DFT results

Calculations on Mn2SSe (space group P4mm) with hybrid DFT (HSE06) yield a largest spin moment on one atom of 4.043 μB. Calculations on Ga2AlP3 (space group C2221) with MACE-MPA-0 (machine-learned potential) yield an energy of formation of -0.50 eV/atom. Calculations on wurtzite indium antimonide with DFT (PBE) yield a lattice constant a of 4.661 Å, a lattice constant c of 7.670 Å, a density of 5.444 g/cm³ and a mean distance to the nearest neighbour of 2.859 Å. As measured, InSb (F-43m) has a density of 5.775 g/cm³ (298 K). As measured, InSb (P63mc) has a = 4.571, c = 7.522 Å (nanostructure, X-ray diffraction). With PBE+D3(BJ), we obtain for In2SbBr (space group No. 187) (at p = 1 GPa) a volume of 28.8 Å³/atom. With GLLB-SC, we obtain for HfPtS2Se2 (space group No. 156) (+2% strain along the [1-100] axis, no transverse cell relaxation) (remark: doubtful: the result may have an error that comes from the set-up or the analysis) a mean electron mass of 0.62 m_e. Calculations on Li (space group Im-3m) (started as bcc) with PBE+D3(BJ) yield a Poisson's ratio (Hill average) of 0.343. In the lab, Li (Im-3m) shows a Poisson's ratio of 0.359 (bcc). Calculations on Ti4CN3 (space group No. 221) (at p = 2.5 GPa) with GFN1-xTB (tight binding) yield a lowest optical phonon at the zone centre (negative if imaginary) of 212.9 cm⁻¹. Calculations on bismuth telluride (space group No. 166) ((0001) in-plane biaxial strain of +1.6%) with HSE06@PBE yield a computed band gap of 0.44 eV. In experiments on unstrained Bi2Te3 (R-3m), the band gap is 0.13 eV (298 K). Calculations on HfGeSi4O12 (space group No. 5) (at p = 3 GPa) with DFT (PBEsol) yield a mean electron mass of 0.59 m_e. Calculations on Hg3Zn5S8 (space group Pm) (+2% uniaxial strain along [010]) with DFT (LDA) yield a mean electron mass of 0.11 m_e. Calculations on a two-dimensional crystal of NbSSe (biaxial strain ε∥ = +3%) with DFT (PBEsol) yield a lowest optical phonon at the zone centre (negative if imaginary) of 147.4 cm⁻¹. With DFT (LDA), we obtain for wurtzite indium phosphide (space group No. 186) a volume of 24.9 Å³/atom. Experimentally, InP (F-43m) has a volume of 25.41 Å³/atom (diffraction).